Q: What does rev-vdW-DF2 give for Pd4PtSe8 (R-3m)?
A: The DOS near EF (about ±0.4 eV) is 0.424 states/eV per atom.

Task: estimate the r²SCAN+rVV10 result for the point defect I_{S} (site 6 of 7) in S7SeTa3W (Cm) (1 in 21).
Answer: DOS near EF (about ±0.4 eV) 0.471 states/eV per atom

Task: estimate the BEEF-vdW result for Al7RhRu6 (P4/mmm).
Answer: DOS near EF (about ±0.4 eV) 0.692 states/eV per atom

Q: What does rVV10 give for the neutral point defect Vac_{Te} (site 5 of 5) in ordered MoVS1.5Te2.5 (P3m1) (36-atom cell)?
A: The DOS near EF (about ±0.4 eV) is 0.393 states/eV per atom, the spin polarization around the Fermi energy is -0.37 %, the M_tot per cell is 4.487 Bohr magnetons and the maximum local spin moment is 0.895 Bohr magnetons.

Task: estimate the OFR2 result for Al6Ni5Ru (Cmmm).
Answer: DOS near EF (about ±0.4 eV) 0.469 states/eV per atom

Task: estimate the vdW-DF2 result for a neutral Ti-on-Pd antisite in Ti3Ir2Pd (P4/mmm) (24-atom cell).
Answer: DOS near EF (about ±0.4 eV) 1.166 states/eV per atom

Task: estimate the DFT (r2SCAN) result for a neutral Ir interstitial in SrIr2Si2 (I4/mmm) (25-atom cell).
Answer: DOS near EF (about ±0.4 eV) 0.241 states/eV per atom

Task: estimate the SCAN+rVV10 result for the neutral point defect V_{Sr} (next to 6 Au, 3 Ga and 3 Mg) in Au4Ga2Mg2Sr3 (P-3m1) (44-atom cell).
Answer: DOS near EF (about ±0.4 eV) 0.465 states/eV per atom

Task: estimate the DFT (r2SCAN) result for Ba7BiSb2O2 (I4/mmm).
Answer: DOS near EF (about ±0.4 eV) 0.493 states/eV per atom

Q: What does DFT (r2SCAN) give for the point defect Ni_{Rh} in Co2RhTa (P4/mmm) (25% Ni) (remark: doubtful: the average over energy may be far from the value at the Fermi level itself, and can even change the other way)?
A: The DOS near EF (about ±0.4 eV) is 0.776 states/eV per atom.

Q: What does DFT (r2SCAN) give for the neutral point defect Y_{i} in CP3S4Y8 (R-3m) (32-atom cell)?
A: The DOS near EF (about ±0.4 eV) is 0.349 states/eV per atom.

Q: What does DFT (r2SCAN) give for the neutral point defect V_{Sc} (8-fold site) in Cu2IrSc4Zn (R-3m) (32-atom cell)?
A: The DOS near EF (about ±0.4 eV) is 0.644 states/eV per atom.

Q: What does DFT (LDA) give for Co substituting for In (site 1 of 2) in InSb (Cmcm) (16.7% Co) (remark: doubtful: the cells may differ in a second way, such as a distortion that only some of them made, so their differences needn't come from the stated change)?
A: The DOS near EF (about ±0.4 eV) is 0.544 states/eV per atom.

Task: estimate the DFT-PBEsol result for a neutral Mg-on-Y antisite in MgY2Cu2 (P4/mbm) (30-atom cell).
Answer: DOS near EF (about ±0.4 eV) 0.828 states/eV per atom

Experiment gives MnPt0.5Ir0.5Sn (alloy, cubic half-Heusler, F-43m) an ordered moment of 3.17 μB (for Mn, 2 K, powder neutron diffraction).
Task: estimate the WC result for Mn2IrPtSn2 (P-4m2).
Answer: DOS near EF (about ±0.4 eV) 0.757 states/eV per atom, spin polarization around the Fermi energy -25.30 % and maximum local spin moment 3.664 Bohr magnetons

Q: What does r²SCAN-L give for the neutral point defect Si_{Ru} in CaIrRuSi2 (I-4m2) (25-atom cell)?
A: The DOS near EF (about ±0.4 eV) is 0.415 states/eV per atom.

Task: estimate the DFT-PBEsol result for the neutral point defect Vac_{Ni} (site 3 of 5) in GaNi14V (P4/mmm) (32-atom cell).
Answer: DOS near EF (about ±0.4 eV) 1.372 states/eV per atom, spin polarization around the Fermi energy -35.91 %, M_tot per cell 9.359 Bohr magnetons and maximum local spin moment 0.717 Bohr magnetons

Q: What does r²SCAN+rVV10 give for the point defect Mo_{Ti} in InIrRhTi (I-4m2) (1 in 8)?
A: The DOS near EF (about ±0.4 eV) is 0.377 states/eV per atom, the spin polarization around the Fermi energy is 13.76 % and the maximum local spin moment is 0.865 Bohr magnetons.

Q: What does DFT (r2SCAN) give for the point defect Mn_{V} in O6V2W (P42/mnm) (1 in 8)?
A: The DOS near EF (about ±0.4 eV) is 0.331 states/eV per atom, the spin polarization around the Fermi energy is 99.08 %, the M_tot per cell is 18 Bohr magnetons and the maximum local spin moment is 3.898 Bohr magnetons.

Task: estimate the vdW-DF3-opt2 result for the point defect Sb_{Sn} in IrNb6Sn (Pm-3) (1 in 4).
Answer: DOS near EF (about ±0.4 eV) 1.086 states/eV per atom

Q: What does DFT (r2SCAN) give for the neutral point defect V_{Te} in michenerite (BiPdTe) (24-atom cell)?
A: The DOS near EF (about ±0.4 eV) is 0.431 states/eV per atom.

Q: What does DFT (LDA) give for Ca2SrZn2 (P4/mbm)?
A: The DOS near EF (about ±0.4 eV) is 0.806 states/eV per atom.

Q: What does hybrid DFT (HSE06) give for AgAl3Zr12 (P4/mmm)?
A: The DOS near EF (about ±0.4 eV) is 0.739 states/eV per atom.

Q: What does hybrid DFT (HSE06) give for Pb substituting for Ti (14-fold site) in Ti4GeN2 (Cmcm) (1 in 24)?
A: The DOS near EF (about ±0.4 eV) is 0.363 states/eV per atom.

Task: estimate the hybrid DFT (HSE06) result for BiSn4Te5 (I4/m).
Answer: DOS near EF (about ±0.4 eV) 0.375 states/eV per atom

Task: estimate the hybrid DFT (HSE06) result for PScTi (P4/nmm).
Answer: DOS near EF (about ±0.4 eV) 0.588 states/eV per atom

Q: What does TM give for Ag5Cu (P-3m1)?
A: The DOS near EF (about ±0.4 eV) is 0.258 states/eV per atom.

Q: What does DFT (LDA) give for a neutral Pt vacancy (next to 3 La and 6 Sn) in LaPtSn (P31m) (27-atom cell)?
A: The DOS near EF (about ±0.4 eV) is 0.474 states/eV per atom.

Task: estimate the DFT-PBEsol result for substitutional vanadium on the Cr site in CrRh2Sn (P4/mmm) (1 in 8).
Answer: DOS near EF (about ±0.4 eV) 0.807 states/eV per atom, spin polarization around the Fermi energy 53.82 %, M_tot per cell 26.71 Bohr magnetons and maximum local spin moment 3.234 Bohr magnetons

Q: What does DFT-PBEsol give for Si substituting for Pt in L12 Fe3Pt (Pm-3m) (1 in 8)?
A: The DOS near EF (about ±0.4 eV) is 1.250 states/eV per atom, the spin polarization around the Fermi energy is -18.63 % and the maximum local spin moment is 2.563 Bohr magnetons.

Q: What does r²SCAN+rVV10 give for a neutral Re-on-Nb antisite (site 2 of 2) in Nb2MoReSe8 (Pmm2) (24-atom cell)?
A: The DOS near EF (about ±0.4 eV) is 0.329 states/eV per atom.

Task: estimate the AM05 result for the point defect S_{C} (site 1 of 2) in CSi6 (R3m) (1 in 8).
Answer: DOS near EF (about ±0.4 eV) 0.074 states/eV per atom